Calculated properties

DFT (LDA) gives ordered Mg0.5Zn0.5Se (Cm) a conduction-band effective mass of 0.13 m_0. DFT-r2SCAN predicts that Cr3Sn2O9 (Cc) has a total magnetic moment per atom of 0.29 μB per atom. MACE-MPA-0 (machine-learned potential) gives ScMn4Al8 (I4/mmm) (+1% uniaxial strain along [100]) a strain-induced change in total energy of 1.028 meV per atom and a uniaxial normal stress (compression negative) of 2.231 GPa. PBE+D3(BJ) predicts that ordered W0.5Mo0.5S2 (R3m) (+1.5% uniaxial strain along [1-100], other dimensions held) has a calculated energy band gap of 0.77 eV. Experiment gives W0.5Mo0.5S2 (R3m) an optical gap of 1.87 eV (nanostructure, 1 layer, 295 K, reflectance contrast). DFT-PBE gives ordered Si0.5Ge0.3Sn0.2 (R3m) (+1.5% biaxial strain in the (0001) plane) a calculated energy band gap of 0.00 eV. DFT-r2SCAN predicts that zinc-blende GeC (+2% biaxial strain in the (001) plane) has an atomic volume of 12.3 Å³/atom. MACE-MPA-0+D3(BJ) (machine-learned potential) gives ordered Hf0.5Zr0.5O2 (P21/m) (+2.25% shear strain between [001] and [010]) a strain-induced change in total energy of 1.139 meV per atom and a shearing stress of 1.398 GPa. HSE06@PBE gives ordered Rb0.5Li0.5PbCl3 (P4/mmm) (on the lattice of CsLiPb2Cl6) a calculated energy band gap of 2.11 eV. DFT-r2SCAN predicts that wurtzite ZnSe (P63mc) (-1% biaxial strain in the (0001) plane) (remark: doubtful: it includes the strain energy of another functional's geometry) has a strain-induced change in total energy of 4.413 meV per atom. DFT-PBEsol predicts that Fe5Co6Pt2Ni (P4mm) (-1.5% uniaxial strain along [110]) has a total magnetic moment per atom of 1.79 μB per atom. r2SCAN+rVV10 predicts that ScB5P6 (Amm2) (remark: doubtful: it relaxed to a cell whose proportions differ from the given one's by over 8%) has an atomic volume of 16.9 Å³/atom. DFT-PBEsol predicts that FeCoPdCu (Pmmm) (+3% biaxial strain in the (001) plane) has a density of states within about 0.2 eV of the Fermi energy of 0.901 states/eV per atom, a mean Fermi velocity ⟨vF⟩ of 2.812 10⁵ m/s, a spin polarization near the Fermi level of -63.73 %, a highest spin magnetic moment among all atomic sites of 2.956 μ_B, a strain-induced change in total energy of 16.68 meV per atom and an average in-plane normal stress (+ tensile, − compressive) of 6.958 GPa. DFT-PBEsol predicts that Cd4CuGaO6 (P2/m) (at 1.5 GPa) has an atomic volume of 11.9 Å³/atom. DFT-PBE gives ordered AlP0.5Sb0.5 (R3m) (-3% uniaxial strain along [0001], other dimensions held) an average nearest-neighbor distance ⟨dNN⟩ of 2.441 Å, a min. Sb–1NN distance of 2.587 Å and a maximum first-shell Sb–neighbour separation r_max of 2.629 Å. DFT-PBEsol predicts that Sr3CaHF7 (Amm2) has an E_f of -3.51 eV/atom. PBE+D3 gives sinoite (Si2N2O) a hole eff. mass (directional harmonic avg.) of 2.377 m_0.